With PBEsol, we obtain for rhombohedral Ba₂IN (space group #166) an average volume per atom of 30.5 Å3/atom.
With PBEsol, we obtain for trigonal C₅Si₄Ti (space group #156) an average volume per atom of 10.8 Å3/atom.
Calculations on tetragonal BiNi₆V (space group #123) with r²SCAN yield an average volume per atom of 12.3 Å3/atom.
With PBEsol, we obtain for MgCdO2 (space group R3m) an average volume per atom of 13.9 Å3/atom.
Calculations on trigonal As₂CaMg₂ (space group #164) with PBEsol yield an average volume per atom of 22.9 Å3/atom. Measurements on it find a volume of 23.26 Å³/atom (diffraction).
Calculations on tetragonal Al₂Co (space group #123) with HSE12 yield an average volume per atom of 14.3 Å3/atom.
With rVV10, we obtain for Pt3Se4Te2 (space group P3m1) (+0.8% uniaxial strain along [11-20]) an average volume per atom of 23.2 Å3/atom.
Calculations on V2Ir3 (space group Immm) (at 12 GPa) with r2SCAN+SOC yield an average volume per atom of 13.3 Å3/atom.